Calculated properties

formula & space group & system & measured & theory & remark & result \\
\hline
zinc-blende strontium oxide & F-43m & - & SrO (Fm-3m): volume = 17.19 Å³/atom (298 K, diffraction) & rigid-ion Morse (force field) & - & mean atomic volume 23.2 Å^3/atom \\
Sc4Sn3Ge & Pmm2 & - & - & DFT (r2SCAN) & - & mean atomic volume 22.7 Å^3/atom \\
Y2Pt3PdCd2 & P3m1 & - & - & PET-OMAD-S (machine-learned potential) & - & frequency of the lowest Γ-point optical mode (negative values denote imaginary frequencies) 53.20 cm^-1 \\
La2Y3LuO9 & P3m1 & - & - & mBJ & doubtful & effective mass of electrons 7.25 m_e \\
Cd4S3Te & Pm & - & - & vdW-DF3-opt2 & - & formation energy per atom -0.59 eV per atom \\
Mn3Ga & P63/mmc & - & Mn3Ga (D022, I4/mmm): saturation moment per atom = 0.26 μB & DFT (PBEsol) & - & net magnetization 0.78 μ_B/atom \\
Ge8SiC7 & P3m1 & - & - & r2SCAN+rVV10 & - & electronic DOS in a window of about ±0.4 eV centered on the Fermi energy 0.228 states/eV per atom \\
B6NP5 & Pmm2 & +3% biaxial strain in the (001) plane & - & hybrid DFT (HSE06) & - & calculated direct band gap 1.622 eV; median photon energy of the optical transitions 7.338 eV; strain energy per atom 24.22 meV/atom; mean biaxial stress (tension positive) 11.88 GPa \\